Simulation summary

| Crystal | Symmetry | System | Theory | Calculated bandgap [eV] | experiment |
|---|---|---|---|---|---|
| MoNiSi | Pnma | (010) surface, 9.0 Å film | DFT-HSE06 | 0.00 | - |
| (110)-oriented SrScCuTe3 surface | Cmcm | thickness t = 12.1 Å | DFT-HSE06 | 1.44 | - |
| (0001)-oriented hcp cobalt surface | - | thickness t = 17.9 Å | DFT-HSE06 | 0.00 | bulk Co (P63/mmc): band gap 0 eV (a metal, no gap) |
| ordered Zr0.5Ti0.5Se2 | - | nanosheet | GW (G0W0 from r2SCAN) | 0.95 | - |
| Zr2PdAl | - | (110)-cut slab, thickness ≈ 11 Å, Ga substituted for the outermost Al | HISS | 0.00 | - |
| La2OSe2 | Cmc21 | - | optPBE-vdW | 1.92 | - |
| Sc5Bi | Cmmm | (100) surface, 4.5 Å film | DFT-PBEsol | 0.00 | - |
| Mg2Pd3Bi | C2/m | - | DFT-PBEsol | 0.00 | - |